Crystal & Space group & Case & Functional & Result & experimental value \\
\hline
CaTiN2 & P4/nmm & - & HSE06 & calculated minimum direct band gap 1.93 eV & - \\
tetragonal GaHF$_{2}$ & P4/nmm & - & HSE06+D3 & calculated minimum direct band gap 5.80 eV; volumetric mass density 3.10 g/cc & - \\
triclinic CaSnP$_{2}$Se$_{6}$ & P$\bar{1}$ & - & HSE06 & calculated minimum direct band gap 2.33 eV & - \\
cubic Ba$_{2}$PdTiO$_{6}$ & Fm$\bar{3}$m & - & HSE06 & calculated minimum direct band gap 2.09 eV & - \\
trigonal BaPb$_{2}$Cl$_{6}$ & P31m & - & HSE06 & calculated minimum direct band gap 4.08 eV & - \\
Ge2O3S & C2 & - & HSE06 & calculated minimum direct band gap 4.46 eV & - \\
orthorhombic LiBi(CO$_{3}$)$_{2}$ & Pmn2$_{1}$ & - & r²SCAN & calculated minimum direct band gap 3.53 eV & - \\
CdZnGe2O6 & C2/c & - & HSE06 & calculated minimum direct band gap 3.66 eV; volumetric mass density 5.77 g/cc; signed distance to the hull of all other phases (positive above) 20 meV/atom & - \\
orthorhombic PdSnS & Pca2$_{1}$ & - & HSE06 & calculated minimum direct band gap 0.62 eV & - \\
hexagonal mercuric fluoride & P$\bar{6}$2m & - & HSE06 & calculated minimum direct band gap 2.80 eV & - \\
K3TlF4 & Pm-3m & - & HSE06 & calculated minimum direct band gap 5.17 eV & - \\
monoclinic Tl$_{2}$Si$_{2}$O$_{7}$ & C2/m & - & HSE06 & calculated minimum direct band gap 3.18 eV & - \\
trigonal TlLaGeCl$_{6}$ & P3 & - & HSE06 & calculated minimum direct band gap 4.20 eV & - \\
rhombohedral lead(II) oxide & R3m & - & HSE06 & calculated minimum direct band gap 1.31 eV; volumetric mass density 9.54 g/cc; signed distance to the hull of all other phases (positive above) 242 meV/atom & PbO (P4/nmm): smallest direct gap = 2.84 eV (300 K, optical absorption); PbO (litharge (tetragonal), P4/nmm): density = 9.3 g/cm³ \\
Zr2Te3Cl8 & C2 & - & HSE06+D3 & calculated minimum direct band gap 1.74 eV; volumetric mass density 3.54 g/cc; signed distance to the hull of all other phases (positive above) 80 meV/atom & - \\
monoclinic CsHBr$_{4}$ & Cm & - & r²SCAN & calculated minimum direct band gap 2.54 eV & - \\
monoclinic K$_{2}$(BF$_{4}$)F & C2/m & non-spin-polarized & r²SCAN+rVV10 & calculated minimum direct band gap 5.46 eV & - \\
orthorhombic KTaP$_{2}$O$_{6}$(P$_{2}$O$_{7}$) & P2$_{1}$2$_{1}$2$_{1}$ & - & HSE06 & calculated minimum direct band gap 5.47 eV; calculated E$_{g}$ (with SOC) 5.38 eV & - \\
orthorhombic PtSnS & Pca2$_{1}$ & - & r²SCAN+rVV10 & calculated minimum direct band gap 0.95 eV & - \\
orthorhombic bismuth selenoiodide & Cmc2$_{1}$ & - & HSE06 & calculated minimum direct band gap 2.16 eV & BiSeI (Pnma): smallest direct gap = 1.39 eV (film, room-temperature photoluminescence peak) \\
RbSbBr2F2 & P21/m & - & HSE06 & calculated minimum direct band gap 4.49 eV & - \\
rhombohedral Sr$_{2}$PbMoO$_{6}$ & R3 & - & r²SCAN & calculated minimum direct band gap 2.80 eV & - \\
orthorhombic germanium selenide & Cmcm & - & HSE06 & calculated minimum direct band gap 1.13 eV & GeSe (Pnma): smallest direct gap = 1.15 eV (single crystal, room-temperature absorption) \\
monoclinic Tl$_{2}$NiMnO$_{6}$ & P2$_{1}$/c & - & HSE06 & calculated minimum direct band gap 1.97 eV; calculated E$_{g}$ (with SOC) 1.70 eV; volumetric mass density 9.46 g/cc & - \\
hexagonal LiMgSb & P6$_{3}$mc & - & r²SCAN & calculated minimum direct band gap 2.02 eV & - \\
monoclinic AlBrCl$_{4}$ & C2/c & - & HSE06 & calculated minimum direct band gap 3.21 eV & - \\
monteponite (cadmium oxide) & - & - & r²SCAN & calculated minimum direct band gap 1.46 eV & smallest direct gap = 2.27 eV (cubic) \\
Bi2O2ICl & P4mm & - & HSE06 & calculated minimum direct band gap 2.87 eV & - \\
triclinic KHgSnF$_{6}$ & P1 & - & HSE06 & calculated minimum direct band gap 4.89 eV; calculated E$_{g}$ (with SOC) 4.59 eV & - \\
KMgH3 & Pm-3m & - & HSE06 & calculated minimum direct band gap 5.92 eV & - \\
orthorhombic aluminum antimonate & Cmmm & - & HSE06 & calculated minimum direct band gap 3.95 eV; volumetric mass density 5.80 g/cc; signed distance to the hull of all other phases (positive above) 8 meV/atom & - \\
orthorhombic HgAlS$_{2}$ & Pbam & - & r²SCAN+rVV10 & calculated minimum direct band gap 2.33 eV & - \\